With HSE, we obtain for Cs<sub>2</sub>RbKClF<sub>3</sub> (Pm, monoclinic) a computed band-gap energy of 6.58 eV.
With r²SCAN, we obtain for Cu3Au-type VIr<sub>3</sub> (pressurized to 3 GPa) a mean atomic volume of 13.7 Å³/atom. As measured, VIr3 (Pm-3m) at ambient pressure has a volume of 13.85 Å³/atom (diffraction).
With PBEsol+DMFT, we obtain for NiAs-type VP (starting prototype: NiAs) a computed band-gap energy of 0.00 eV.
Calculations on Zr<sub>2</sub>NbIr<sub>2</sub> (Immm, orthorhombic) (keeping the Zr<sub>2</sub>NbCo<sub>2</sub> lattice) with HSE yield a computed band-gap energy of 0.00 eV.
Calculations on BaLa<sub>2</sub>Se<sub>3</sub> (P-3m1, trigonal) (+3.6% shear deformation between [11-20] and [0001]) with GGA-PBEsol (remark: without LO-TO splitting) yield a highest optical phonon frequency at Γ of 194 cm-1.
Calculations on Nb<sub>6</sub>AlIn<sub>2</sub>C<sub>3</sub> (Cm, monoclinic) with GGA-PBEsol yield a computed band-gap energy of 0.00 eV.
With PET-OMAD-S (machine-learned potential), we obtain for CaHfSb (P4/nmm) a Voigt–Reuss–Hill shear modulus of 31.52 GPa, a Hill-averaged Young's modulus of 80.63 GPa, an elastic stiffness coefficient c<sub>11</sub> of 94.71 GPa, an elastic stiffness coefficient c<sub>12</sub> of 62.59 GPa, an elastic stiffness coefficient c<sub>13</sub> of 31.84 GPa and an elastic stiffness coefficient c<sub>33</sub> of 107.0 GPa.
Calculations on CrMo4 (R-3m) with AM05 yield a mean atomic volume of 14.5 Å³/atom.
Calculations on GaAsSe<sub>4</sub> (P-42c, tetragonal) with EV93 (remark: doubtful) yield a hole effective mass m<sub>h</sub>* harmonically averaged over directions of 0.967 m_0.
With GGA-PBEsol, we obtain for Hf<sub>5</sub>Ag (P4/mmm, tetragonal) a wavenumber of the lowest-lying optical phonon at the Brillouin zone centre (negative if imaginary) of 51.65 cm-1.
With rev-vdW-DF2, we obtain for Te<sub>2</sub>As<sub>2</sub>Se (R-3m, rhombohedral) a Voigt–Reuss–Hill shear modulus of 24.54 GPa, a Hill-averaged Young's modulus of 60.65 GPa, an elastic stiffness coefficient c<sub>11</sub> of 99.44 GPa, an elastic stiffness coefficient c<sub>12</sub> of 22.33 GPa and an elastic stiffness coefficient c<sub>13</sub> of 23.15 GPa.
Calculations on PbMnF<sub>6</sub> (R-3, rhombohedral) with r²SCAN yield an enthalpy of formation of -2.68 eV/atom.
With LDA, we obtain for SrSnTe<sub>2</sub> (R-3m, rhombohedral) (remark: doubtful: it includes the strain energy of another functional's geometry) an enthalpy of formation of -0.94 eV/atom.
Calculations on TiTaNb<sub>2</sub> (Fm-3m, cubic) with LDA (remark: without LO-TO splitting) yield a highest optical phonon frequency at Γ of 215 cm-1.
Calculations on MgZn2N2 (P-3m1) with PET-OMat-S+D3(BJ) (machine-learned potential) yield a mean atomic volume of 10.8 Å³/atom.
With r²SCAN, we obtain for SrYLiSe<sub>3</sub> (Cmcm, orthorhombic) (remark: without LO-TO splitting) a highest optical phonon frequency at Γ of 413 cm-1.
With PET-OMAD-S (machine-learned potential), we obtain for BeAl<sub>2</sub>SiN<sub>4</sub> (I-42m, tetragonal) a wavenumber of the lowest-lying optical phonon at the Brillouin zone centre (negative if imaginary) of 364.9 cm-1, an average κ<sub>L</sub> at 300 K of 113.4 W/m-K, a phonon thermal conductivity κ<sub>ph</sub> in the plane normal to c at 300 K of 111.2 W/m-K, a c-axis phonon thermal conductivity κ<sub>ph</sub> at T = 300 K of 117.7 W/m-K and a mean κ<sub>lat</sub> of the monoisotopic crystal at T = 300 K of 114.7 W/m-K.
With LAK, we obtain for HfSb<sub>2</sub> (I4/mcm, tetragonal) a density of electronic states g(E) within roughly 0.2 eV on either side of the Fermi level of 0.231 states/eV per atom.
With HSE, we obtain for Zr<sub>3</sub>Rh<sub>2</sub>In<sub>3</sub> (P-62m, hexagonal) a computed band-gap energy of 0.00 eV.
With r²SCAN, we obtain for BaSrTiSe<sub>4</sub> (P2<sub>1</sub>/m, monoclinic) a computed band-gap energy of 2.08 eV.
With PET-OMAD-S (machine-learned potential), we obtain for Ba<sub>2</sub>GaSi<sub>3</sub> (Pmm2, orthorhombic) an enthalpy of formation of -0.44 eV/atom.
Calculations on KLiZrF<sub>6</sub> (P312, trigonal) with MS-PBEl yield a mean atomic volume of 17.1 Å³/atom.
With GGA-PBEsol, we obtain for CdAl2O4 (P-42m) a static ε<sub>r</sub> of 6.8.
Calculations on ordered Sc<sub>0.5</sub>Ga<sub>0.5</sub>N (P1, triclinic) with LDA yield a computed band-gap energy of 2.63 eV.
With HSE, we obtain for Mg<sub>4</sub>LaY (F-43m, cubic) (under biaxial strain of -1.5% in the (110) plane) a computed band-gap energy of 0.00 eV.
Calculations on BaAgSb (I4<sub>1</sub>md, tetragonal) with r²SCAN yield a mean atomic volume of 32.1 Å³/atom. Experimentally, BaAgSb (P63/mmc) has a volume of 30.99 Å³/atom (diffraction).
With GGA-PBEsol, we obtain for Cu2Ga2Se3Te (C2) a Voigt–Reuss–Hill shear modulus of 29.45 GPa, a Hill-averaged Young's modulus of 76.99 GPa, a Poisson's ratio (Voigt–Reuss–Hill average) of 0.307, a longitudinal sound speed in the polycrystalline material of 4.284 km/s, a v<sub>t</sub> (polycrystal) of 2.260 km/s and a Debye temperature derived from elastic moduli of 265.6 K.
Calculations on ordered Sn<sub>2.5</sub>Si<sub>1.5</sub>Pb (R3m, rhombohedral) with optB88-vdW (remark: doubtful: it includes the strain energy of another functional's geometry) yield an enthalpy of formation of 0.27 eV/atom.
With r²SCAN, we obtain for GaBiS<sub>2</sub> (P2/c, monoclinic) an enthalpy of formation of -0.53 eV/atom.
With HSE, we obtain for ScGa<sub>2</sub>AlN<sub>4</sub> (P3m1, trigonal) (under biaxial strain of -4.5% in the (0001) plane) a computed direct band gap of 3.877 eV.
With PBEsol+SOC, we obtain for RuCd<sub>2</sub> (P4/mmm, tetragonal) a magnetization M of 0.10 μ_B/atom.
With SOGGA11, we obtain for WMoNiAl (F-43m) a density of electronic states g(E) within roughly 0.2 eV on either side of the Fermi level of 0.821 states/eV per atom and an average Fermi velocity of 3.094 10⁵ m/s.